Computed values

Hf4IrNi (space group F-43m) by PBE → a-axis lattice constant 12.17 Å
titanium(IV) oxide(B) (space group C2/m) by r2SCAN → a-axis lattice constant 12.21 Å, b lattice parameter 3.744 Å, length of lattice vector c 6.560 Å, density ρ 3.699 g/cm³, avg. NN distance rNN 1.856 Å, conventional unit cell angle β 107.0 deg; vs experimental value: a = 12.197, b = 3.754, c = 6.535 Å (on the paper's own axes), density = 3.73 g/cm³ (TiO2(B), monoclinic)
Sn2GeTe3 (space group P-3m1) by PBEsol → a-axis lattice constant 4.346 Å, length of lattice vector c 10.73 Å, density ρ 6.552 g/cm³, avg. NN distance rNN 3.057 Å
RhPtO4 (space group Pmmm), -2.4% biaxial strain in the (001) plane by PBE → a-axis lattice constant 3.091 Å, b lattice parameter 6.290 Å, length of lattice vector c 6.549 Å, density ρ 9.440 g/cm³, avg. NN distance rNN 1.961 Å, d_min(Rh–first shell) 1.928 Å